Calculated properties

ilmenite-type LiTaO3 in R-3 by revPBE -> average volume per atom 12 Å³/atom [lab value: LiTaO3 (R3c): volume = 10.56 Å³/atom (diffraction)]
CuAlCl4 in P2/m, -1.2% uniaxial strain along [100] by PBE+D3(BJ) -> average volume per atom 20 Å³/atom [lab value: unstrained CuAlCl4 (Pna21): volume = 25.06 Å³/atom (293 K, diffraction)]
ZnSiO3 in Cm, +1% uniaxial strain along [001] by MACE-MPA-0 (machine-learned potential) -> average volume per atom 10 Å³/atom [lab value: unstrained ZnSiO3 (C2/c): volume = 11.05 Å³/atom (diffraction)]
MoN4TaW2 in No. 156, +2.4% (0001) biaxial strain by DFT (PBEsol) -> average volume per atom 12 Å³/atom
Na2Nb3S6 in No. 155 by DFT (PBEsol) -> average volume per atom 19 Å³/atom
Cd5PbSe6 in No. 164 by SevenNet-l3i5 (machine-learned potential) -> average volume per atom 25 Å³/atom
ordered GaAs0.5Sb0.5 in No. 25, +2% (001) biaxial strain by DFT (PBE) -> average volume per atom 27 Å³/atom
MnCoNi6 in P4/mmm by DFT (PBE) -> average volume per atom 11 Å³/atom
Al2NiPt in No. 31, -3% strain applied along the [010] axis by PET-MAD-S 1.6 (machine-learned potential) -> average volume per atom 14 Å³/atom
InLiO in No. 123 by DFT (PBEsol) -> average volume per atom 13 Å³/atom
m-HfO2 by SevenNet-0 (machine-learned potential) -> average volume per atom 12 Å³/atom [lab value: volume = 11.53 Å³/atom (diffraction)]
CNNaO in No. 160, +1.6% strain applied along the [0001] axis by DFT (PBE) -> average volume per atom 15 Å³/atom [lab value: unstrained CNNaO (R3m): volume = 13.93 Å³/atom (diffraction)]